DFT results

[AM05] tetragonal FeBr₂ in P4₂/mnm (remark: not the ground state): volume = 24.0 Å³ per atom; vs experiment: FeBr2 (P-3m1): volume = 25.63 Å³/atom (293 K, diffraction)
[GFN1-xTB (tight binding)] Ge3Si2C in P3m1, -1.5% biaxial strain in the (0001) plane: volume = 19.5 Å³ per atom
[PET-OMat-S (machine-learned potential)] RhAl3 in P4/mmm: volume = 15.3 Å³ per atom
[PBEsol] face-centered cubic Pt: volume = 15.0 Å³ per atom; vs experiment: volume = 15.08 Å³/atom (diffraction)
[SevenNet-0 (machine-learned potential)] orthorhombic Pb₂TiZrO₆ in Pmm2: volume = 14.5 Å³ per atom
[SevenNet-l3i5 (machine-learned potential)] B20 NiSi: volume = 11.5 Å³ per atom; vs experiment: NiSi (Pnma): volume = 12.15 Å³/atom (diffraction)
[GFN1-xTB (tight binding)] WMoSe4 in P-6m2, +3% biaxial strain in the (0001) plane: volume = 20.4 Å³ per atom
[PBEsol] W4MoCAs4 in P3m1, -0.75% biaxial strain in the (11-20) plane: volume = 14.5 Å³ per atom
[PBEsol] tetragonal Hf₂Ti₂NbN₅ in I4mm: volume = 10.5 Å³ per atom
[PW91] B2 PdCu in Pm-3m: volume = 13.7 Å³ per atom; vs experiment: volume = 13.34 Å³/atom (diffraction)
[PBE] hexagonal ZrTaN₂ in P6̄m2: volume = 11.3 Å³ per atom
[r²SCAN] orthorhombic CaCO₃ in Pnma: volume = 12.5 Å³ per atom; vs experiment: volume = 11.35 Å³/atom (diffraction)